First-principles data

compound; space group; system; functional; remark; result; experimental value
rhombohedral Zn2TiSnO6; R3; -; DFT-HSE06; -; "density 5.990 g/cc; average distance from each atom to its closest neighbor 1.957 Å; lattice constant a 5.188 Å; c 14.03 Å; ⟨d_NN⟩ (Ti site, 6-fold coordination) 1.980 Å"; -
TiMnAu4; C2/m; -; DFT-HSE06; -; bulk modulus 141 GPa; -
tetragonal BaMn2Sb2O; P4/mmm; constrained to the BaMn2As2O lattice; SevenNet-l3i5 (machine-learned potential); -; largest normal-mode wavenumber at the simulation cell's Brillouin-zone center 283.9 cm^-1; -
hexagonal Hf3NbN4; P-6m2; -; DFT-PBEsol; -; bulk resistivity at room temperature 34 μΩ cm; -
Ba2Cd2In; Immm; -; PET-MAD-S 1.6 (machine-learned potential); -; cell volume per atom 35 A^3/atom; -
tetragonal LaZr2Ir2; I4/mmm; constrained to the LaTa2Ir2 lattice; DFT (LDA); -; calculated electronic band gap 0.0 eV; -
rhombohedral LaScPS; R3m; -; DFT-r2SCAN; -; E_form -2.0 eV atom⁻¹; -
tetragonal Ba2SiO4; I4/mmm; -; PBEsol+D3; -; cell volume per atom 14 A^3/atom; Ba2SiO4 (Pnma): volume 15.84 Å³/atom (diffraction)
orthorhombic TaCr2N; Cmmm; -; MS1; -; cell volume per atom 11 A^3/atom; -
tetragonal Sr4BaTe5; I4/mmm; -; optB88-vdW; -; effective mass of electrons 0.37 mₑ; -
SrLaAgSe3; Cmcm; -; B1WC; -; calculated lowest direct band-gap energy E_dir 2.685 eV; -
tetragonal LiNbO3; P4mm; -; SevenNet-l3i5 (machine-learned potential); -; E_form -2.4 eV atom⁻¹; LiNbO3 (R3c): formation enthalpy -1338 kJ/mol
orthorhombic BaCa2Se2S; Imm2; -; MACE-MPA-0 (machine-learned potential); -; cell volume per atom 29 A^3/atom; -
trigonal CdZn7O8; P3m1; -; LDA+U; -; calculated electronic band gap 0.5 eV; -
cubic HfPt7; Fm-3m; -; MACE-MPA-0 (machine-learned potential); -; "longitudinal sound velocity v_l (polycrystalline) 4.100 km s⁻¹; shear sound speed (polycrystalline) 1.870 km s⁻¹; Debye temperature derived from elastic moduli 248.3 K"; -
tetragonal Cd4SSe2Te; P-4m2; -; DFT-PBEsol; -; Debye temperature derived from elastic moduli 183.3 K; -
orthorhombic Ga3B2P5; Imm2; -; r²SCAN+rVV10; -; effective mass of electrons 0.31 mₑ; -
trigonal NbMoSeTe3; P3m1; -; DFT-HSE06; -; magnetic moment 0.1 Bohr magnetons per atom; -
tetragonal Y4FeRuNi2; I4/mmm; -; PET-OMat-S (machine-learned potential); -; "arithmetic mean of the Voigt and Reuss shear moduli 35.10 GPa; isotropic Young's modulus in the Voigt–Reuss–Hill (VRH) scheme 90.62 GPa; largest normal-mode wavenumber at the simulation cell's Brillouin-zone center 190.2 cm^-1; ΔE_mix vs. P4/mmm Y2RuNi and P4/mmm Y2FeNi 8.091 meV atom⁻¹; isotropic Poisson ratio (VRH) 0.291; longitudinal sound velocity v_l (polycrystalline) 4.184 km s⁻¹"; -
orthorhombic Al5P3Se3; Pmm2; -; PET-MAD-S 1.6 (machine-learned potential); -; cell volume per atom 23 A^3/atom; -
trigonal MoZnInF6; P312; -; DFT (LDA); -; largest local spin magnetic moment μ_spin 2.408 μB; -
InGaAl2Sb2As2; Cm; +1.2% uniaxial strain along [010]; DFT-HSE06; -; calculated electronic band gap 0.9 eV; -
rhombohedral RbNaPtH2; R3m; -; HISS; -; calculated lowest direct band-gap energy E_dir 2.841 eV; -
trigonal ZrSnSe3Te; P3m1; -; r²SCAN+rVV10; -; lowest zone-center optical phonon frequency (negative if imaginary) 20.35 cm^-1; -
tetragonal Rh5Zn; P4/mmm; -; DFT-r2SCAN; -; cell volume per atom 14 A^3/atom; -
cubic Mn2CoSn; F-43m; +2% (111) biaxial strain; AM05; doubtful: the run may have ended in a false, metastable or unconverged electronic or spin state; magnetic moment 2.0 Bohr magnetons per atom; unstrained Mn2CoSn (F-43m): saturation moment per atom 0.745 μB (polycrystal, 5 K, SQUID)
Pb2Cd2SeSTe2; Pm; -; DFT-HSE06; -; E_form -0.5 eV atom⁻¹; -
monoclinic BaPtAs2O8; C2/m; -; DFT (LDA); doubtful; effective mass of electrons 1.39 mₑ; -
rhombohedral Mg2Al3InSe8; R-3m; -; PET-OMAD-S (machine-learned potential); -; "shear sound speed (polycrystalline) 2.351 km s⁻¹; Debye temperature derived from elastic moduli 276.0 K"; -
trigonal InAlN2; P3m1; under an applied pressure of 2.5 GPa; DFT-r2SCAN; -; cell volume per atom 13 A^3/atom; -
tetragonal Cd4HgO5; I4/m; -; DFT (LDA); -; "elastic constant C33 253.2 GPa; elastic constant C44 43.99 GPa; isotropic Poisson ratio (VRH) 0.358; longitudinal sound velocity v_l (polycrystalline) 4.918 km s⁻¹; shear sound speed (polycrystalline) 2.312 km s⁻¹; Debye temperature derived from elastic moduli 331.2 K"; -
La2AgCu; Amm2; -; MS1; -; E_form -0.2 eV atom⁻¹; -